First-principles data

1. VNbO4 in Cmmm, no. 65: DFT (PBEsol) a 6.569 Å, b 6.661 Å, lattice parameter c 2.954 Å, calculated density 5.341 g/cm3, mean nearest-neighbor separation 1.971 Å, minimum first-shell coordination distance d_min of Nb 1.993 Å
2. ordered W0.4Mo0.6 in C2/m, no. 12, +1.5% [100] uniaxial strain: r2SCAN meta-GGA a 9.951 Å, b 3.150 Å, lattice parameter c 7.096 Å, calculated density 13.68 g/cm3, mean nearest-neighbor separation 2.730 Å, minimum first-shell coordination distance d_min of W 2.732 Å
3. GeSi7 in R3, +2.4% biaxial strain in the (0001) plane: DFT (PBEsol) a 9.620 Å, lattice parameter c 5.661 Å, calculated density 2.956 g/cm3, mean nearest-neighbor separation 2.362 Å, minimum first-shell coordination distance d_min of Si 2.345 Å, longest Si–neighbour distance in the first coordination sphere 2.463 Å
4. K6ZnS4 in P6_3mc, no. 186: DFT (PBEsol) a 9.707 Å, lattice parameter c 7.575 Å, calculated density 2.301 g/cm3, mean nearest-neighbor separation 2.795 Å, minimum first-shell coordination distance d_min of Zn 2.399 Å, longest Zn–neighbour distance in the first coordination sphere 2.402 Å; vs experiment: a = 9.779, c = 7.623 Å (powder X-ray diffraction)
5. GeSiO4 in I-4, -2% biaxial strain in the (001) plane: DFT (PBEsol) a 4.874 Å, lattice parameter c 7.563 Å, calculated density 3.045 g/cm3, minimum first-shell coordination distance d_min of Si 1.641 Å, longest Si–neighbour distance in the first coordination sphere 1.641 Å, out-of-plane strain ε_⊥ for the (001) orientation 1.417 %
6. ordered Al0.75In0.25P in P-43m, no. 215: DFT (PBEsol) a 5.569 Å, calculated density 3.073 g/cm3, mean nearest-neighbor separation 2.396 Å, minimum first-shell coordination distance d_min of Al 2.380 Å, longest Al–neighbour distance in the first coordination sphere 2.380 Å
7. Ba3V2O5F2 in I4/mmm, no. 139: PBE+U a 4.041 Å, lattice parameter c 22.62 Å
8. CaIn in Pm-3m, no. 221, -1% [111] uniaxial strain: r2SCAN meta-GGA a 3.837 Å, calculated density 4.552 g/cm3, mean nearest-neighbor separation 3.298 Å, minimum first-shell coordination distance d_min of In 3.298 Å, longest In–neighbour distance in the first coordination sphere 3.332 Å, mean strain normal to the load axis 0.120 %; vs experiment: unstrained CaIn (CsCl type, Pm-3m): a = 3.856 Å
9. PbSnSTe in R3m, no. 160: DFT (PBEsol) a 4.311 Å, lattice parameter c 21.03 Å, calculated density 7.148 g/cm3, mean nearest-neighbor separation 2.975 Å, minimum first-shell coordination distance d_min of Pb 2.980 Å, longest Pb–neighbour distance in the first coordination sphere 3.191 Å
10. SrMnSi2 in I4/mmm, at 8 GPa: DFT (PBE) a 3.664 Å, lattice parameter c 22.66 Å, calculated density 4.339 g/cm3, mean nearest-neighbor separation 2.571 Å, minimum first-shell coordination distance d_min of Sr 3.069 Å, longest Sr–neighbour distance in the first coordination sphere 3.664 Å
11. TaVS5 in Pm, no. 6, external pressure of 10 GPa: DFT-LDA a 4.487 Å, b 3.283 Å, lattice parameter c 7.383 Å, calculated density 5.989 g/cm3, mean nearest-neighbor separation 2.240 Å, minimum first-shell coordination distance d_min of S 2.142 Å
12. InAl2N3 in Cm, +3% biaxial strain in the (010) plane: DFT (PBEsol) a 17.44 Å, b 3.175 Å, lattice parameter c 5.436 Å, calculated density 4.653 g/cm3, mean nearest-neighbor separation 1.952 Å, minimum first-shell coordination distance d_min of N 1.871 Å